We ran r²SCAN on Pb<sub>3</sub>S<sub>2</sub>Se (C2/c) (-0.8% (001) biaxial strain) (remark: without LO-TO splitting) and found that its highest-frequency Γ mode without LO–TO splitting is 212 1/cm.
In experiments on unstrained AgInTe2 (I-42d), the highest zone-centre phonon is 168 cm⁻¹ (far-infrared reflectivity). When silver indium ditelluride (I-42d) (under uniaxial strain of +0.75% in the [110] direction) is calculated with HSE06 (remark: without LO-TO splitting), the highest-frequency Γ mode without LO–TO splitting is 165 1/cm.
When RhPt (P4/nmm) is calculated with PET-OMAD-S (machine-learned potential), the elastic stiffness constant C<sub>44</sub> is 121.9 GPa, the Poisson's ratio (Hill) is 0.320, the polycrystalline longitudinal sound velocity is 5.006 km s⁻¹, the transverse sound velocity v<sub>t</sub> of the polycrystalline aggregate is 2.575 km s⁻¹ and the θ<sub>D</sub>^el is 354.2 K.
When Na<sub>2</sub>LiOCl (P4/mmm) is calculated with HSE12s, the calculated direct band gap is 4.836 eV.
We ran HSE06+D3(BJ) on ordered WS<sub>1.5</sub>Te<sub>0.5</sub> (Pm) and found that its average volume per atom is 18.5 Å^3/atom.
When Cs<sub>2</sub>CaCl<sub>2</sub>I<sub>2</sub> (I4/mmm) is calculated with PBEsol, the low-frequency dielectric constant is 6.8.
When ScMnCo<sub>4</sub> (F-43m) is calculated with PBEsol, the lowest zone-centre optic mode frequency (negative when imaginary) is 159.9 1/cm.
We ran BEEF-vdW on Hf<sub>2</sub>PSe<sub>2</sub> (R-3m) and found that its near-Fermi-level density of states (DOS, window half-width ≈ 0.2 eV) is 0.292 states/eV per atom, its Hill shear modulus is 19.68 GPa, its Young's modulus E in the Hill approximation is 48.66 GPa, its elastic stiffness constant C<sub>11</sub> is 137.0 GPa, its elastic stiffness constant C<sub>12</sub> is 32.08 GPa and its elastic stiffness constant C<sub>13</sub> is 5.99 GPa.
When Sc<sub>3</sub>VRu<sub>4</sub> (P4/mmm) is calculated with PBEsol, the room-temperature resistivity is 7.8 μΩ·cm.
When InAlO2 (Cm) is calculated with rVV10, the direction-averaged hole mass m<sub>h</sub> (harmonic mean) is 0.459 mₑ.
When Ca<sub>2</sub>MgAsClI<sub>2</sub> (Pm) is calculated with PBEsol (remark: doubtful), the direction-averaged hole mass m<sub>h</sub> (harmonic mean) is 1.006 mₑ.
When Mo<sub>3</sub>Mn<sub>3</sub>Ir<sub>3</sub>SiGe<sub>2</sub> (Imm2) is calculated with MACE-MPA-0 (machine-learned potential), the average volume per atom is 14.0 Å^3/atom.
We ran PBEsol on ordered Cd<sub>0.5</sub>Hg<sub>0.5</sub>Te (Pmm2) (remark: without LO-TO splitting) and found that its highest-frequency Γ mode without LO–TO splitting is 154 1/cm.
When ordered W<sub>0.75</sub>Mo<sub>0.25</sub>Ta<sub>2</sub> (Immm) (under an applied pressure of 8 GPa) is calculated with r²SCAN (remark: without LO-TO splitting), the highest-frequency Γ mode without LO–TO splitting is 228 1/cm.
When Pt<sub>3</sub>Ag<sub>2</sub>Cu (P-3m1) is calculated with HSE06, the average volume per atom is 15.3 Å^3/atom.
We ran PBEsol on Hf2SnSb3 (P-4m2) and found that its lowest zone-centre optic mode frequency (negative when imaginary) is 67.04 1/cm, its phonon contribution to the basal-plane electrical resistivity at room temperature is 23.72 μΩ·cm, its c-axis electron-phonon resistivity at room temperature is 81.48 μΩ·cm, its electron-phonon coupling strength λ is 0.363 and its electron mean free path λ (300 K) is 8.053 nm.
When NiRu (P4/mmm) is calculated with HSE06 (remark: without LO-TO splitting), the highest-frequency Γ mode without LO–TO splitting is 235 1/cm.
When HfCu4Zn (F-43m) is calculated with HSE06, the near-Fermi-level density of states (DOS, window half-width ≈ 0.2 eV) is 0.120 states/eV per atom, the Hill shear modulus is 67.30 GPa, the Young's modulus E in the Hill approximation is 172.8 GPa, the elastic stiffness constant C<sub>11</sub> is 203.2 GPa, the elastic stiffness constant C<sub>12</sub> is 98.18 GPa and the elastic stiffness constant C<sub>44</sub> is 79.43 GPa.
We ran SevenNet-l3i5+D3(BJ) (machine-learned potential) on Ba<sub>2</sub>LaNbO<sub>6</sub> (C2/m) and found that its formation enthalpy is -3.06 eV atom⁻¹.
We ran r²SCAN on BaScPd2Ga2 (P-3m1) and found that its D<sub>calc</sub> is 6.674 g cm⁻³, its mean distance to the closest neighbouring atom is 2.799 Å, its length of lattice vector a is 4.468 Å, its lattice parameter c is 7.692 Å and its average Sc-site bond length (12 nearest neighbors) is 2.918 Å.
We ran HSE06 on cesium hexafluoroaurate(V) (R-3m) and found that its calculated direct band gap is 4.753 eV.
We ran DD-PBE0 on MgGa<sub>2</sub>GeN<sub>4</sub> (I-42m) and found that its calculated direct band gap is 3.550 eV.
We ran PBEsol on Ru<sub>5</sub>Ni (P-6m2) (in the Ru<sub>5</sub>Pt lattice) and found that its ρλ along the c-axis is 7.977 10⁻¹⁶ Ω m².
When Zn<sub>2</sub>Si<sub>2</sub>PAs<sub>3</sub> (C2) is calculated with r²SCAN, the average volume per atom is 20.8 Å^3/atom.
We ran HSE06 on cobaltous oxide (Cmc2<sub>1</sub>) (remark: doubtful: it relaxed to a cell whose proportions differ from the given one's by over 8%) and found that its net magnetic moment μ is 0.00 μB/atom.
We ran PBEsol on Sr<sub>2</sub>SiGeN<sub>4</sub> (I-4) and found that its formation enthalpy is -0.96 eV atom⁻¹.
We ran HSE06 on Cs2MgPbTe4 (cesium magnesium lead telluride) (I-42m) and found that its calculated band gap is 1.15 eV.
We ran PBEsol on ordered Sn<sub>0.3</sub>Ge<sub>0.7</sub> (R3m) and found that its near-Fermi-level density of states (DOS, window half-width ≈ 0.2 eV) is 0.111 states/eV per atom.
When Zr<sub>2</sub>RuPd (Fm-3m) is calculated with PET-OMAD-S (machine-learned potential), the Hill shear modulus is 29.66 GPa, the Young's modulus E in the Hill approximation is 83.87 GPa, the elastic stiffness constant C<sub>11</sub> is 185.5 GPa, the elastic stiffness constant C<sub>12</sub> is 150.0 GPa, the elastic stiffness constant C<sub>44</sub> is 41.81 GPa and the Poisson's ratio (Hill) is 0.414.
We ran r2SCAN+D3(BJ)-ATM on TiRhCu (C2/c) and found that its calculated band gap is 0.00 eV.
When ScZnAlO<sub>4</sub> (Imma) (in the ScZnGaO<sub>4</sub> lattice) is calculated with GW (G0W0@PBE), the calculated band gap is 5.03 eV.
We ran r²SCAN on L12 FePd<sub>3</sub> (+3% (110) biaxial strain) (remark: without LO-TO splitting) and found that its highest-frequency Γ mode without LO–TO splitting is 227 1/cm.